We ran PBEsol on Pt3Zn3Bi2 (space group Pmm2, No. 25) and found that its average DOS within approximately ±0.2 eV of the Fermi level is 0.402 states/eV per atom.
We ran PBEsol on SnGeSi2O8 (space group Imm2, No. 44) ((010) in-plane biaxial strain of +1%) and found that its volume per atom is 9.5 Å3/atom.
When Ba5P4 (space group Pnma) is calculated with r²SCAN, the calculated smallest direct gap is 1.328 eV.
When manganese thiochromite (space group C2/m, No. 12) (uniaxial strain ε = +2.4% along [010]) is calculated with PBEsol, the longest Mn bond length in the first coordination shell is 2.477 Å and the mean transverse strain ε_trans is -0.507 %.
When NbP (space group I41md) (+1.5% biaxial strain in the (001) plane) is calculated with PBEsol, the minimum optical phonon frequency ω_min at the Γ point (imaginary modes negative) is 178.6 cm^-1.
When a sheet of InGaS3 is calculated with PBE, the mean in-plane stiffness (2D Young's modulus) is 80.61 N/m.
When La4Y2O9 (space group R3) is calculated with r²SCAN, the C33 is 143.6 GPa, the C44 is 64.99 GPa, the Poisson's ratio ν_H in the Hill approximation is 0.366, the longitudinal wave velocity of the polycrystalline aggregate is 5.310 km/s, the v_t (polycrystal) is 2.443 km/s and the Debye temperature Θ_D from the average sound velocity is 328.8 K.
We ran PBE on LaYAl2O6 (space group I-42m, No. 121) ((001) in-plane biaxial strain of -1.2%) and found that its calculated smallest direct gap is 3.584 eV.
When ordered Ta0.5Nb0.5P (space group P-6m2, No. 187) ((0001) in-plane biaxial strain of +2.25%) is calculated with PET-OMat-S (machine-learned potential), the elastic strain energy is 16.27 meV atom⁻¹ and the mean biaxial stress (tension positive) is 6.864 GPa.
We ran PET-MAD-S 1.6 (machine-learned potential) on 4H-silicon carbide (initially P63mc) and found that its structural energy difference relative to the R3m form is 1.12 meV atom⁻¹.
We ran PBE+D3(BJ) on AgCu4Al5 (space group C2/m, No. 12) (+3.6% strain along [010], no Poisson relaxation) and found that its average DOS within approximately ±0.2 eV of the Fermi level is 0.222 states/eV per atom, its elastic strain energy is 11.73 meV atom⁻¹ and its σ_uniaxial (tensile > 0) is 6.981 GPa.
When BiSn (space group Fm-3m) (+2% uniaxial strain along [110], other dimensions held) is calculated with PBE, the elastic strain energy is 2.633 meV atom⁻¹ and the σ_uniaxial (tensile > 0) is 1.338 GPa.
We ran PBEsol on a sheet of Bi2Sc2Se3TeS2 and found that its calculated smallest direct gap is 1.285 eV.
When Na3PS4 (space group P-421c) (at 3 GPa) is calculated with LDA, the unit cell dimension a is 6.592 Å, the c-axis length is 6.686 Å, the volumetric mass density is 2.608 g cm⁻³, the mean nearest-neighbor separation is 2.295 Å, the minimum first-shell distance around Na is 2.688 Å and the longest Na bond length in the first coordination shell is 2.904 Å. In the lab, Na3PS4 (P-421c) at ambient pressure shows a = 6.954, c = 7.088 Å (298 K, powder XRD). In the lab, Na3PS4 (cubic, I-43m) at ambient pressure shows a density of 2.2 g/cm³ (approximate value).
When Li3CuO3 (space group P4_2/mnm, No. 136) ((001) in-plane biaxial strain of +1.5%) is calculated with LDA, the calculated smallest direct gap is 1.089 eV.
We ran PBEsol on a nanosheet of TaSnSe4 (under an in-plane biaxial strain of +2%) and found that its work function is 5.49 eV.
When Cd2Hg3Se2Te3 (space group Imm2, No. 44) ((001) in-plane biaxial strain of -1.5%) is calculated with Stillinger-Weber (force field), the volume per atom is 30.9 Å3/atom.
We ran PBEsol on ordered Hf0.75Zr0.25O2 (space group Amm2, No. 38) ((001) in-plane biaxial strain of +0.8%) and found that its calculated electronic band gap is 4.24 eV.
We ran PBEsol on orthorhombic tungsten phosphide (3 GPa) and found that its average DOS within approximately ±0.2 eV of the Fermi level is 0.409 states/eV per atom.
We ran SCAN on NbZr2Te6 (space group C2/m, No. 12) and found that its average DOS within approximately ±0.2 eV of the Fermi level is 0.508 states/eV per atom.
When dhcp aluminum ((0001) in-plane biaxial strain of +3%) is calculated with EAM (force field), the volume per atom is 16.9 Å3/atom. Experimentally, unstrained Al (Fm-3m) has a volume of 16.60 Å³/atom (diffraction).
We ran PBE on WMn (space group Pm-3m, No. 221) (remark: not the ground state) and found that its calculated electronic band gap is 0.00 eV.
We ran SevenNet-0+D3(BJ) (machine-learned potential) on Zn2NCl (space group P3m1) (+2% biaxial strain in the (0001) plane) and found that its volume per atom is 17.5 Å3/atom.
We ran PBEsol on Cs2NaCoF6 (space group Fm-3m, No. 225) (-1.5% strain along [111], no Poisson relaxation) (remark: doubtful: the average over energy may be far from the value at the Fermi level itself, and can even change the other way) and found that its average DOS within approximately ±0.2 eV of the Fermi level is 0.747 states/eV per atom.
We ran PBE+U on BaCo2Cr2O8 (space group R-3, No. 148) and found that its volume per atom is 12.8 Å3/atom.
We ran HSE06@PBE on CuAu-type In0.5Ga0.5P ((001) in-plane biaxial strain of +1.5%) and found that its calculated smallest direct gap is 1.401 eV. Experiment gives unstrained In0.5Ga0.5P (alloy, F-43m) a band gap of 1.9 eV (295 K).
We ran PET-MAD-S 1.6 (machine-learned potential) on δ-molybdenum mononitride (space group P6_3mc, No. 186) ((0001) in-plane biaxial strain of -1%) and found that its elastic strain energy is 2.734 meV atom⁻¹ and its mean biaxial stress (tension positive) is -4.428 GPa.
We ran PBE+D3 on a nanosheet of BiSbSe2Te and found that its E_vac − E_CBM is 4.66 eV.
When Au (space group Fm-3m) is calculated with PW91, the volume per atom is 18.4 Å3/atom. Measurements on Au (Fm-3m) find a volume of 16.96 Å³/atom (diffraction).
We ran PET-MAD-S 1.6 (machine-learned potential) on Cd4SSeTe2 (space group Pm) and found that its volume per atom is 31.0 Å3/atom.
When TiMo3Te8 (space group P-6m2, No. 187) is calculated with LDA, the volume per atom is 24.7 Å3/atom.
When yttrium orthoaluminate (space group R-3c, No. 167) is calculated with HSE06, the calculated electronic band gap is 6.75 eV.